Computed values

GeSiO2S2 (#5) was studied in GGA-PBEsol (remark: without LO-TO splitting), where its top zone-centre optical mode equals 1025 cm-1.

Li2AgHF2 (#164) was studied in SevenNet-l3i5 (machine-learned potential) (remark: without LO-TO splitting), where its top zone-centre optical mode equals 1025 cm-1.

Within Stillinger-Weber (force field), a nanosheet of WMoS2Se2 (biaxially strained in plane by +2.25%) (remark: without LO-TO splitting) is found to have a top zone-centre optical mode of 466 cm-1.

Measurements on AlP (sphalerite, F-43m) find a zone-centre TO phonon of 439 cm⁻¹ (298 K). Within r²SCAN, NaCl-type AlP (remark: without LO-TO splitting) is found to have a top zone-centre optical mode of 224 cm-1.

MgSnN2 (#156) was studied in rev-vdW-DF2 (remark: without LO-TO splitting), where its top zone-centre optical mode equals 642 cm-1.

In the lab, ZrO2 (P42/nmc) shows a highest zone-centre phonon of 648 cm⁻¹ (tetragonal, powder, Raman spectroscopy). Within rigid-ion Morse (force field), ZrO2 (#137) (remark: doubtful; without LO-TO splitting) is found to have a top zone-centre optical mode of 714 cm-1.

Within PET-MAD-S 1.6 (machine-learned potential), RuAl2 (Fddd) (-2% uniaxial strain along [100]) (remark: without LO-TO splitting) is found to have a top zone-centre optical mode of 476 cm-1.

HfWO4 (#123) was studied in SevenNet-l3i5 (machine-learned potential) (remark: without LO-TO splitting), where its top zone-centre optical mode equals 664 cm-1.

Within GGA-PBEsol, Hf2N (#136) (+3.6% equibiaxial strain in (001)) (remark: without LO-TO splitting) is found to have a top zone-centre optical mode of 553 cm-1.

Within DFT-LDA, MgAg2 (#71) (-2.25% [001] uniaxial strain) (remark: without LO-TO splitting) is found to have a top zone-centre optical mode of 248 cm-1.

Within rigid-ion Morse (force field), BaSrTi2O6 (#8) (-2% equibiaxial strain in (001)) (remark: doubtful; without LO-TO splitting) is found to have a top zone-centre optical mode of 703 cm-1.

Within SevenNet-l3i5 (machine-learned potential), CuScGaO4 (R3m) (remark: without LO-TO splitting) is found to have a top zone-centre optical mode of 620 cm-1.

Within SevenNet-l3i5 (machine-learned potential), Li3Bi2PS6 (#164) (remark: without LO-TO splitting) is found to have a top zone-centre optical mode of 425 cm-1.

When unstrained SiO2 (rutile (stishovite), P42/mnm) is measured, the highest zone-centre phonon is 967 cm⁻¹ (Raman scattering). stishovite (SiO2) (-1.2% [110] uniaxial strain) was studied in r²SCAN (remark: without LO-TO splitting), where its top zone-centre optical mode equals 972 cm-1.

InGaBi2 (P-4m2) was studied in GGA-PBE (remark: without LO-TO splitting), where its top zone-centre optical mode equals 165 cm-1.

Sr2BiNbO6 (#123) was studied in MACE-MPA-0 (machine-learned potential) (remark: without LO-TO splitting), where its top zone-centre optical mode equals 681 cm-1.

A sheet of ZrPtS2Se2 (+1.5% biaxial strain in its plane) was studied in GFN1-xTB (tight binding) (remark: doubtful: this method may have relaxed the cell to another structure than the given one; without LO-TO splitting), where its top zone-centre optical mode equals 304 cm-1.

Within SevenNet-0 (machine-learned potential), Sc2YAlO6 (#187) (remark: without LO-TO splitting) is found to have a top zone-centre optical mode of 820 cm-1.

Within GGA-PBE, ScAlO3 (R-3c) (remark: without LO-TO splitting) is found to have a top zone-centre optical mode of 726 cm-1.

Cs2RbF3 (#139) was studied in GGA-PBE (remark: without LO-TO splitting), where its top zone-centre optical mode equals 187 cm-1.

GeVCSn (#156) was studied in MACE-MPA-0 (machine-learned potential) (remark: without LO-TO splitting), where its top zone-centre optical mode equals 598 cm-1.

Within PET-OMAD-S+D3(BJ) (machine-learned potential), InGa2As3 (#156) (remark: without LO-TO splitting) is found to have a top zone-centre optical mode of 259 cm-1.

Within r²SCAN, ordered Cd0.25Hg0.75Se (#215) (-0.5% equibiaxial strain in (001)) (remark: without LO-TO splitting) is found to have a top zone-centre optical mode of 176 cm-1.

KBiO2 (R-3m) (at 15 GPa) was studied in PET-MAD-S 1.6 (machine-learned potential) (remark: without LO-TO splitting), where its top zone-centre optical mode equals 474 cm-1.